Computed values

rhombohedral NaLiTaNbO6 (R3), uniaxial [0001] strain of +2.4%; GGA-PBE; strain energy: 0.281 meV per atom; uniaxial normal stress (compression negative): 0.591 GPa
SnSiGeC (R3m); LAK; total density of states (TDOS) at EF: 0.012 states/eV per atom
SnSi7 (P-43m); DFT-LDA; G_Hill: 54.44 GPa; isotropic Young's modulus in the Voigt–Reuss–Hill (VRH) scheme: 135.2 GPa; elastic stiffness constant C11: 142.3 GPa; elastic stiffness constant C12: 59.58 GPa; elastic stiffness constant C44: 65.42 GPa; Voigt-Reuss-Hill Poisson ratio ν_VRH: 0.241
rhombohedral ScBi2FeO6 (R3), +1.5% equibiaxial strain in (0001); GGA-PBEsol (remark: not the ground state); net spin moment: 0.50 μB/atom
trigonal HfMoN2 (P-3m1); r²SCAN+rVV10 (remark: doubtful); N(E) within ~0.2 eV of EF: 0.266 states/eV per atom
akimotoite (magnesium metasilicate); MACE-MPA-0 (machine-learned potential) (remark: without LO-TO splitting); ω_max(Γ): 752 cm^-1 [measured: highest zone-centre phonon 802 cm⁻¹ (powder, 293 K, Raman spectroscopy)]
orthorhombic TaSbO5 (Cmcm); GGA-PBEsol; heat of formation: -2.08 eV atom⁻¹
cubic Cu2CdPb (Fm-3m); r2SCAN meta-GGA; mean atomic volume: 18.1 Å³/atom
V2Mo2O11 (R-3m); PBE+D3(BJ); lattice parameter a: 5.429 Å; cell length c: 24.84 Å; theoretical density: 3.691 g cm⁻³; mean nearest-neighbour (NN) spacing: 1.774 Å
rhombohedral magnesium tin nitride (MgSnN2) (R3m), uniaxial [0001] strain of +1%; GGA-PBE; lowest zone-center optical phonon frequency (negative if imaginary): 122.4 cm^-1
cubic SrTiO3 (Pm-3m), -4.5% uniaxial strain along [111], other dimensions held; r2SCAN meta-GGA; strain energy: 29.73 meV per atom; uniaxial normal stress (compression negative): -17.89 GPa
orthorhombic Ba2SrTi3O9 (Pmm2), uniaxial [001] strain of -3.6%; SevenNet-l3i5+D3(BJ) (machine-learned potential) (remark: doubtful); strain energy: 6.230 meV per atom; uniaxial normal stress (compression negative): -5.080 GPa
hexagonal MgCo6Ge6 (P6/mmm), uniaxial [11-20] strain of +2.4%; GGA-PBEsol; N(E) within ~0.4 eV of EF: 0.625 states/eV per atom; strain energy: 5.543 meV per atom; uniaxial normal stress (compression negative): 5.970 GPa
quartz-type aluminum arsenate, +3% equibiaxial strain in (0001); SevenNet-l3i5+D3(BJ) (machine-learned potential); mean atomic volume: 14.3 Å³/atom [measured: unstrained AlAsO4 (P3121): volume 13.66 Å³/atom (diffraction)]
orthorhombic WSnS4 (Imma), uniaxial [010] strain of -0.5%; r2SCAN meta-GGA; mean atomic volume: 22.8 Å³/atom
CuAgIn5Sn (P4mm); GGA-PBEsol; mean atomic volume: 22.1 Å³/atom